How well do first-principles methods describe AgPS3 (C2/m)?

Volume
- calculated, PBEsol: 20.76 Å³/atom
- calculated, r²SCANh: 22.32 Å³/atom
- calculated, HSEsol: 21.47 Å³/atom
- calculated, r²SCAN+rVV10: 20.99 Å³/atom
- calculated, PET-OMat-S (machine-learned potential): 24.93 Å³/atom
- calculated, PET-MAD-S 1.6 (machine-learned potential): 22.11 Å³/atom
- calculated, SevenNet-0 (machine-learned potential): 24.63 Å³/atom
- calculated, PBE+D3(BJ): 20.2 Å³/atom
- calculated, PBE: 25.24 Å³/atom
- calculated, r²SCAN: 22.27 Å³/atom
- calculated, r²SCAN+D4: 21.18 Å³/atom
- calculated, HSE06+D3: 20.13 Å³/atom
- calculated, MACE-MPA-0 (machine-learned potential): 24.73 Å³/atom
- experiment: 21.13 Å³/atom (diffraction)